DFT results

Q: What does r2SCAN meta-GGA give for LaGaOSe<sub>2</sub> [Pca2<sub>1</sub>, No. 29]?
A: The V/N is 22.0 Å³ per atom.

Task: estimate the MACE-MPA-0 (machine-learned potential) result for Ga<sub>4</sub>AlSb<sub>3</sub>As<sub>2</sub> [Imm2, No. 44].
Answer: V/N 27.3 Å³ per atom

Task: estimate the DFT (PBEsol) result for AlB4N5 [R3m] (-0.5% biaxial strain in the (0001) plane).
Answer: V/N 6.7 Å³ per atom

Q: What does DFT-LDA give for Ga<sub>2</sub>Te<sub>5</sub> [I4/m, No. 87] (under uniaxial strain of +1.5% in the [100] direction)?
A: The V/N is 30.3 Å³ per atom.

Task: estimate the r2SCAN meta-GGA result for CdHgZn<sub>2</sub>Te<sub>4</sub> [P-4m2, No. 115].
Answer: V/N 31.8 Å³ per atom

Q: What does HSE06 hybrid DFT give for RbVOBrCl<sub>3</sub> [P1, No. 1]?
A: The V/N is 30.5 Å³ per atom.

Task: estimate the PET-OMAD-S (machine-learned potential) result for Mg4ZnCdS6 [C2/m] (at 5 GPa).
Answer: V/N 16.6 Å³ per atom

Q: What does r2SCAN meta-GGA give for Ba<sub>2</sub>Ag<sub>5</sub>BiSe<sub>2</sub>S<sub>4</sub> [C2/m, No. 12]?
A: The V/N is 24.6 Å³ per atom.

Task: estimate the PET-OMAD-S (machine-learned potential) result for IrPt<sub>2</sub> [P-3m1, No. 164].
Answer: V/N 14.7 Å³ per atom

Q: What does HISS give for La<sub>3</sub>RuZn<sub>2</sub> [P4/mmm, No. 123] (under biaxial strain of -0.8% in the (001) plane)?
A: The V/N is 25.5 Å³ per atom.

Q: What does DFT (PBEsol) give for TaRu3Si2 [P4/mmm]?
A: The V/N is 13.3 Å³ per atom.

Task: estimate the HSE06 hybrid DFT result for Zn4N2BrI [R-3m].
Answer: V/N 15.6 Å³ per atom

Q: What does HSE06 hybrid DFT give for La<sub>3</sub>GaO [Pm-3m, No. 221]?
A: The V/N is 25.0 Å³ per atom.

Q: What does DFT (PBEsol) give for InTeS [Cmcm] (at 4.5 GPa)?
A: The V/N is 23.6 Å³ per atom.

Q: What does optB88-vdW give for HgPbCl<sub>6</sub> [R-3, No. 148]?
A: The V/N is 26.7 Å³ per atom.

Task: estimate the HSEsol result for Zn<sub>2</sub>Mn<sub>2</sub>S<sub>3</sub>Te [Pm, No. 6].
Answer: V/N 21.4 Å³ per atom

Task: estimate the SevenNet-l3i5 (machine-learned potential) result for Na<sub>2</sub>PdS<sub>2</sub> [Cmc2<sub>1</sub>, No. 36].
Answer: V/N 20.7 Å³ per atom

Q: What does PET-OMat-S (machine-learned potential) give for TiNbGaC [P-6m2]?
A: The V/N is 14.3 Å³ per atom.

Task: estimate the DFT-LDA result for HfTe<sub>2</sub> [R-3m, No. 166].
Answer: V/N 28.4 Å³ per atom

Task: estimate the MACE-MPA-0 (machine-learned potential) result for Cd2P2O7 [C2/m].
Answer: V/N 13.0 Å³ per atom
Experimentally, Cd2P2O7 (P-1) has a volume of 12.12 Å³/atom (292 K, diffraction).

Task: estimate the rSCAN result for Sr<sub>3</sub>CaS<sub>2</sub>O<sub>2</sub> [P4/mmm, No. 123].
Answer: V/N 22.2 Å³ per atom

Task: estimate the AM05 result for Ru<sub>2</sub>Al<sub>3</sub> [I4/mmm, No. 139] (under biaxial strain of -3% in the (110) plane).
Answer: V/N 12.9 Å³ per atom

Q: What does DFT (PBEsol) give for AlBP<sub>2</sub> [Pmn2<sub>1</sub>, No. 31]?
A: The V/N is 15.5 Å³ per atom.

Q: What does PET-OMat-S (machine-learned potential) give for Cd<sub>3</sub>In<sub>2</sub>GaP<sub>3</sub>Se<sub>3</sub> [Cm, No. 8] (under biaxial strain of -0.8% in the (010) plane)?
A: The V/N is 26.6 Å³ per atom.

Task: estimate the optB88-vdW result for SrPd<sub>2</sub>GeP [I4mm, No. 107].
Answer: V/N 19.5 Å³ per atom

Task: estimate the SG4 result for Zr<sub>8</sub>AgAuGa<sub>2</sub> [P422, No. 89].
Answer: V/N 20.2 Å³ per atom

Task: estimate the r2SCAN meta-GGA result for CsAuTe [Cmcm, No. 63].
Answer: V/N 43.3 Å³ per atom
In experiments on CsAuTe (Pmma), the volume is 39.55 Å³/atom (diffraction).

Q: What does DFT-LDA give for NbMo3 [P4/mmm]?
A: The V/N is 15.4 Å³ per atom.

Q: What does DFT (PBEsol) give for Al<sub>2</sub>Te<sub>3</sub> [Cc, No. 9]?
A: The V/N is 31.1 Å³ per atom.

Q: What does Stillinger-Weber (force field) give for Cd<sub>3</sub>ZnSTe<sub>3</sub> [R3m, No. 160] (under biaxial strain of -3% in the (11-20) plane)?
A: The V/N is 29.0 Å³ per atom.

Q: What does BLYP give for CaCu [Pm-3m, No. 221]?
A: The V/N is 23.3 Å³ per atom.

Q: What does DFT (PBEsol) give for Sn2Si8GeC [Cm]?
A: The V/N is 20.5 Å³ per atom.